When cubic ZrBaO<sub>3</sub> (+2% biaxial strain in the (111) plane, other dimensions held) is calculated with PBEsol, the calculated electronic band gap is 2.85 eV. In experiments on unstrained ZrBaO3 (cubic perovskite, Pm-3m), the band gap is 5.3 eV.
We ran optB88-vdW on PbSiGe<sub>2</sub> (P-4m2) (P-4m2 order) and found that its calculated electronic band gap is 0.00 eV.
When ordered W<sub>0.5</sub>Mo<sub>0.5</sub>SSe (P-3m1) (+1% uniaxial strain along [1-100]) is calculated with r²SCAN, the calculated electronic band gap is 0.52 eV. Experimentally, W0.5Mo0.5SSe (alloy, P63/mmc) has an optical gap of 1.74 eV (nanostructure, UV-Vis absorbance).
When Al<sub>5</sub>In<sub>2</sub>As<sub>5</sub>Sb<sub>2</sub> (Cm) (on the lattice of Ga2Al5As5Sb2) is calculated with LDA, the calculated electronic band gap is 0.00 eV.
We ran WC on ordered Mg<sub>0.5</sub>Zn<sub>0.5</sub>Te (P3m1) and found that its calculated electronic band gap is 1.22 eV.
We ran PBEsol on ordered GeS<sub>0.5</sub>Se<sub>1.5</sub> (C2) (-2.4% biaxial strain in the (001) plane) and found that its calculated electronic band gap is 1.39 eV.
When anatase-type ZrO<sub>2</sub> is calculated with GW (G₀W₀@PBE), the calculated electronic band gap is 5.65 eV. Experiment gives ZrO2 (phase not stated) a band gap of 5.8 eV (indirect).
When PdCaBr<sub>6</sub> (R-3) is calculated with HSE06, the calculated electronic band gap is 1.61 eV.
We ran HSE06@PBE on GaAl2As3 (I-4m2) (+1% biaxial strain in the (001) plane) and found that its calculated electronic band gap is 1.64 eV.
We ran r²SCAN on ordered Sc<sub>0.6</sub>Al<sub>0.2</sub>Ga<sub>0.2</sub>N (Imm2) (+2.25% biaxial strain in the (010) plane, other dimensions held) and found that its calculated electronic band gap is 1.23 eV.
We ran PBEsol on orthorhombic-I HfO2 (Pbca) (-0.8% biaxial strain in the (100) plane) and found that its calculated electronic band gap is 3.99 eV. Experimentally, unstrained HfO2 (phase not stated) has a band gap of 5.8 eV (approximate value).
When ordered In<sub>0.5</sub>Ga<sub>0.5</sub>P<sub>0.5</sub>As<sub>0.5</sub> (Cm) (+1.5% uniaxial strain along [010]) is calculated with r2SCAN+D3(BJ), the calculated electronic band gap is 0.90 eV.
When ordered Sn<sub>0.5</sub>Ge<sub>0.5</sub>Se<sub>0.875</sub>Te<sub>0.125</sub> (Pm) (+3% uniaxial strain along [100]) is calculated with HSE06@PBE, the calculated electronic band gap is 1.11 eV.
We ran rSCAN on InGa2Al2N5 (R3m) (-0.8% biaxial strain in the (11-20) plane) and found that its calculated electronic band gap is 1.39 eV.
We ran HSEsol on YKS<sub>2</sub> (R-3m) and found that its calculated electronic band gap is 3.26 eV. As measured, YKS2 (R-3m) has a band gap of 4.01 eV (doped, band edge in photoluminescence excitation).
When In<sub>2</sub>PBr (P-6m2) is calculated with PBE, the calculated electronic band gap is 0.62 eV.